Calculated properties

Ga4Bi3P (P-43m); CHGNet 0.3.0 (machine-learned potential); atomic volume 29.3 Å3/atom
Cs2O (R-3m), +4.5% shear strain between [0001] and [1-100]; PBE+D3; average electron effective mass 0.34 m0
WC-type NbN (P-6m2), -1% uniaxial strain along [0001]; MACE-MPA-0 (machine-learned potential); lowest zone-center optical phonon frequency (negative if imaginary) 533.2 1/cm
O1-NiO2 (P-3m1), +1% biaxial strain in the (0001) plane; PBE+D3(BJ); lattice parameter a 2.846 Å; cell parameter along the c axis 4.347 Å; calculated density 4.938 g cm⁻³; average distance from each atom to its closest neighbor 1.889 Å; shortest center-to-vertex distance in the Ni coordination polyhedron 1.889 Å; distance from Ni to its farthest first-shell neighbor 1.889 Å
Hf2Zr3S7Se3 (P3m1, trigonal), +3% isotropic strain within the (0001) plane; rev-vdW-DF2; lattice strain perpendicular to the (0001) planes -1.434 %
monoclinic Nb6C5; DFT-PBE; calculated density 7.650 g cm⁻³; average distance from each atom to its closest neighbor 2.145 Å; lattice parameter a 5.486 Å; b-axis lattice constant 9.481 Å; cell parameter along the c axis 5.472 Å; β angle of the conventional unit cell 109.6 degrees [experimental value: a = 5.447, b = 9.435, c = 5.447 Å (diffraction, on the paper's own axes)]
MgPb3O4 (I4mm, tetragonal); HSEsol; calculated band gap Eg 2.98 eV
Sr3Ru2O7 (I4/mmm); DFT (r2SCAN); net magnetization 0.35 μB per atom
CdHgAsCl (P3m1, trigonal), constrained to the CdHgPCl lattice; DFT-PBE; near-Fermi-level density of states (DOS, window half-width ≈ 0.2 eV) 0.181 states/eV per atom; mean carrier speed at the Fermi energy 3.547 10⁵ m/s
BaFe2As4 (Fddd, orthorhombic); DFT-PBE; maximum spin magnetic moment on a single atom 0.920 μB
IrPtGe2 (Pmc21, orthorhombic), -3.6% isotropic strain within the (010) plane; DFT (r2SCAN); near-Fermi-level density of states (DOS, window half-width ≈ 0.2 eV) 0.147 states/eV per atom
TiRuTe (F-43m, cubic), +3% isotropic strain within the (111) plane; rSCAN; atomic volume 19.5 Å3/atom
Cr2Ni6As3 (Pmmn, orthorhombic); DFT-PBE; atomic volume 12.6 Å3/atom
LaY5O9 (Cm), +1.6% biaxial strain in the (001) plane; DFT-PBE; lattice parameter a 14.35 Å; b-axis lattice constant 3.609 Å; cell parameter along the c axis 8.681 Å; calculated density 5.457 g cm⁻³; average distance from each atom to its closest neighbor 2.283 Å; shortest center-to-vertex distance in the La coordination polyhedron 2.328 Å
W3MoS8 (P-6m2, hexagonal); GFN1-xTB (tight binding); calculated min. direct gap 1.075 eV [experimental value: Mo0.25W0.75S2 (alloy, P63/mmc): band gap 2.27 eV (1 layer, 300 K, scanning tunnelling spectroscopy)]
K2YTe2F (Cmmm, orthorhombic); MS2; average electron effective mass 0.36 m0
MnV2RuO6 (R3, rhombohedral); DFT (LDA) (remark: doubtful: it includes the strain energy of another functional's geometry); ΔHf -2.03 eV/atom
CaLaAlO4 (I4mm, tetragonal), constrained to the SrLaAlO4 lattice; DFT-PBEsol; average distance from each atom to its closest neighbor 2.077 Å; mean distance d_avg of the 9 nearest atoms from the Ca site 2.597 Å
Cd6Se3TeS2 (P2, monoclinic); DFT (r2SCAN); hole eff. mass (directional harmonic avg.) 0.497 m0
Ti2PtPdSi2 (Pmn21), +2.4% uniaxial strain along [001]; r2SCAN+rVV10; calculated band gap Eg 0.00 eV
LaSbSc2O6 (R32); DFT (r2SCAN); atomic volume 13.1 Å3/atom
Ta2Nb3MoC6 (P3m1), -3% biaxial strain in the (11-20) plane; DFT-PBEsol; lattice strain perpendicular to the (11-20) planes 2.060 %
Ge7C (P-43m, cubic); DFT-PBEsol; bulk modulus K 75 GPa
CuGaSTe (R3m, rhombohedral), uniaxial strain ε = +2% along [0001]; DFT-PBEsol (remark: doubtful; without LO-TO splitting); highest Γ-point phonon frequency 359 1/cm
Mg2ZnO3 (P-3m1, trigonal), +1.5% isotropic strain within the (0001) plane; DFT-PBEsol; lattice parameter a 3.042 Å; cell parameter along the c axis 7.250 Å; calculated density 4.631 g cm⁻³; average distance from each atom to its closest neighbor 2.123 Å; shortest center-to-vertex distance in the Mg coordination polyhedron 2.114 Å; distance from Mg to its farthest first-shell neighbor 2.131 Å
CaH2O2, atomically thin sheet, ε_biax = +3% in plane; DFT-PBE; thickness between the outermost atoms 4.143 Å; shortest center-to-vertex distance in the O coordination polyhedron 0.970 Å; distance from O to its farthest first-shell neighbor 0.970 Å
Al3As2Sb (P3m1, trigonal); vdW-DF-cx (remark: doubtful: it includes the strain energy of another functional's geometry); ΔHf -0.34 eV/atom
Ni4Hg3Si3 (Pm, monoclinic); SevenNet-0 (machine-learned potential) (remark: doubtful: it relaxed to a cell whose proportions differ from the given one's by over 8%); arithmetic mean of the Voigt and Reuss shear moduli 18.93 GPa; E_VRH 52.22 GPa
Sr4AlSbO8 (C2/m, monoclinic); DFT (r2SCAN); ΔHf -2.86 eV/atom
BaSrZr2O6 (Fm-3m, cubic); DFT-PBE (remark: doubtful: it includes the strain energy of another functional's geometry); ΔHf -3.27 eV/atom
SnGe (R-3m, rhombohedral); DFT-PBE; near-Fermi-level density of states (DOS, window half-width ≈ 0.2 eV) 0.191 states/eV per atom
V3Al2N (P4132, cubic), +3% isotropic strain within the (001) plane; MACE-MPA-0 (machine-learned potential); ΔE vs. the undeformed cell 25.23 meV/atom; avg. in-plane stress (+ = tension) 10.52 GPa